Calculated properties

| compound | symmetry | experiment | functional | volume [Å³/atom] |
|---|---|---|---|---|
| CrB-type SrSi | Cmcm | volume 27.64 Å³/atom (diffraction) | r2SCAN | 27.7 |
| Cs2WBr6 | I4/mmm | Cs2WBr6 (Fm-3m): volume 34.34 Å³/atom (diffraction) | r2SCAN | 35.6 |
| La3SiO2N3 | Fmm2 | - | HSE06 | 14.2 |
| Na3Sr3GaAs4 | P63mc | volume 27.33 Å³/atom (diffraction) | r2SCAN | 27.4 |
| Sr2Pt7Al12 | P-6 | - | r2SCAN | 17.3 |
| Hf4BN2 | Imma | - | r2SCAN | 14.0 |
| Ta5Ru6Cu | Immm | - | r2SCAN | 15.2 |
| AgSn2As3 | Cc | - | r2SCAN+rVV10 | 27.4 |
| ordered CdTe0.25Se0.75 | Pmm2 | - | r2SCAN+rVV10 | 29.8 |
| Ti4AlC3 | P63/mmc | - | r2SCAN | 12.1 |
| Zr3Te2 | I4/mmm | - | r2SCAN | 26.6 |
| ZnInAsTe | R3m | - | r2SCAN+rVV10 | 28.2 |
| C15 NaPt2 | - | volume 17.45 Å³/atom (diffraction) | r2SCAN | 17.6 |
| Sr3Cu2Sc2O5S2 | I4/mmm | volume 15.42 Å³/atom (diffraction) | r2SCANh | 15.3 |
| Rh3In2Sn2 | R-3m | - | r2SCAN | 18.4 |
| Ra4Ta4O11 | P4/mmm | - | r2SCAN | 14.9 |